Computed values

NdBi2O4Br in P4/mmm | PBEsol | unit cell dimension a 3.917 angstrom | unit-cell parameter c 9.092 angstrom; vs experiment: a = 3.928, c = 9.219 Å (diffraction)
alpha-diplatinum silicide, Zn dopant on a Si site (Zn_Si), 1 in 8 | PBEsol | density of states within about 0.4 eV of the Fermi energy 0.268 states/eV per atom
β-trisilicon tetranitride, neutral vacant Si site (Va_Si), 28-atom cell | r²SCAN | mean radial displacement of the defect's first coordination shell (positive outward) 0.133 angstrom | largest displacement magnitude among host-lattice atoms 0.217 angstrom
GaAlO₃ in R3m | PBEsol | unit cell dimension a 3.087 angstrom | unit-cell parameter c 35.27 angstrom
RhPt₂ in P3̄m1, Au dopant on a Rh site (Au_Rh), under +1.5% of biaxial strain in the (0001) plane ({111} on the underlying cubic axes), 1 in 9 | vdW-DF (remark: doubtful: the average over energy may be far from the value at the Fermi level itself, and can even change the other way) | density of states within about 0.4 eV of the Fermi energy 1.660 states/eV per atom
WTiSi₂ in P6̄m2, (010)-oriented surface, 8.9 Å film | PBE | work function Φ 3.8 eV
PtPdGeSi in Pmn2₁, (100)-oriented surface, 5.3 Å film | PBEsol | surface energy σ 1.5 J m⁻²
BaSr₂Ti₃O₉ in P3̄m1 | PBE | B0 167 GPa
GaAlNAs in P3m1, (11-20) surface, 5.4 Å film | r²SCAN | theoretical bandgap energy 0.9 eV
TiW3Al2C2 in P-3m1, O substituting for C (site 1 of 3), 8.33% O | PBEsol | density of states within about 0.4 eV of the Fermi energy 0.492 states/eV per atom
TiMo₃C₂N₂ in P3̄m1 | PBEsol | unit cell dimension a 2.876 angstrom | unit-cell parameter c 11.18 angstrom
ScAu₃ in P6₃/mmc, (0001)-oriented surface, 12.0 Å film | r²SCAN | theoretical bandgap energy 0.0 eV